Calculated properties

SSeW, Se-site P (PSe) in a sheet, 1 in 12 | PBEsol | lattice constant a: 3.202 Å | height between the outermost atoms: 3.319 Å | mean distance from the doped site to its 3 nearest neighbours: 2.443 Å | change in area per atom: -0.361 %
Hf2ZrSe3Te3 [Cm], sheet, 1 layer | MACE-MPA-0 (machine-learned potential) (remark: doubtful: it includes the strain energy of another functional's geometry) | formation energy: -1.1 eV/atom
NiSe [R3m], (11-20) surface, 9.8 Å film | SevenNet-0 (machine-learned potential) | surface energy: 0.3 J/m2
Mo4S4SeTe3 [#156] | PBE+D3(BJ) | density of states within about 0.4 eV of the Fermi level: 0.082 states/eV per atom
Ag2Cu2Ni8Sb3Sn [#139] | PET-OMat-S (machine-learned potential) (remark: doubtful: the cell and its end members may not have kept one structure) | energy of mixing from Ni4AgCuSn2 and Ni4AgCuSb2 in the P4/mmm structure: -1.497 meV/atom
O6Sn5Zn [#6], 2D sheet, 1 layer | PBE+D3(BJ) | mean electron effective mass: 1.35 m_e
B2 MgRh, neutral Mg vacancy (VMg), 32-atom cell | PBE | density of states within about 0.4 eV of the Fermi level: 0.808 states/eV per atom
Hf2S6Ti [#12], 2D sheet, 1 layer | PBE+D3(BJ) | ionization energy: 6.1 eV
Al6AsNSb4 [#156] | PET-OMAD-S (machine-learned potential) | volume: 25 Å³/atom
C5Si4Sn [#160], neutral interstitial H atom (H_i), 30-atom cell | PBE (remark: doubtful) | net spin moment of the cell: 0.491 μB | largest spin moment on one atom: 0.033 μB
C4NbTa2Ti [#65] | PBEsol | density of states within about 0.4 eV of the Fermi level: 0.312 states/eV per atom
Pt3PdSi4 [Pm], Au substituting for Pd, 1 in 4 | PBE | substitution energy: 1.6 eV
Cd3Cl8Zn [#12] | PBE+D3(BJ) | calculated smallest direct gap: 3.613 eV
NbSnS3Se [P3m1], Cl substituting for S (site 1 of 3), 8.33% Cl | PBE+D3(BJ) | lattice constant a: 3.586 Å | lattice constant c: 11.66 Å | mean distance from the doped site to its 3 nearest neighbours: 2.726 Å | change in volume per atom: 2.500 %
(010)-oriented CdHgTe3Zn surface [#44], 6.7 Å film | PBE | electron affinity: 3.8 eV
GeSi2N4 [Pm], Ga substituting for Ge (site 1 of 2), 1 in 4 | PBEsol (remark: doubtful: the moment doesn't fit the electron count, so bands are partly filled on this k-mesh) | net spin moment of the cell: 0.746 μB | largest spin moment on one atom: 0.133 μB
(100)-oriented CVW surface [#31], 5.9 Å film | PBE | work function: 4.2 eV
Hf3NbO8 [#25] | PBE | lattice constant a: 3.587 Å | lattice constant b: 7.162 Å | lattice constant c: 5.199 Å
NbO [#221] | r2SCAN | density of states within about 0.2 eV of the Fermi level: 0.329 states/eV per atom
(001)-oriented IrNa4O4 surface [#87], 7.1 Å film | r2SCAN | ionization energy: 4.0 eV
Al4PAs3 [Pmm2], neutral Al-on-P antisite, under -2.4% of biaxial strain in the (001) plane, 32-atom cell | PBE (remark: doubtful) | net spin moment of the cell: 0.177 μB | largest spin moment on one atom: 0.060 μB
(11-20)-oriented AgInTe2 surface [#160], 9.2 Å film | PW91 | ionization energy: 5.1 eV
wurtzite GaAs [P63mc] | PW91 | volume: 24 Å³/atom; vs experiment: GaAs (F-43m): volume = 22.59 Å³/atom (diffraction)
FeSi-type GaPt, neutral Ga antisite on the Pt site (GaPt), 32-atom cell, Ga-rich | r2SCAN (remark: doubtful: it includes the strain energy of another functional's geometry) | formation energy: 0.3 eV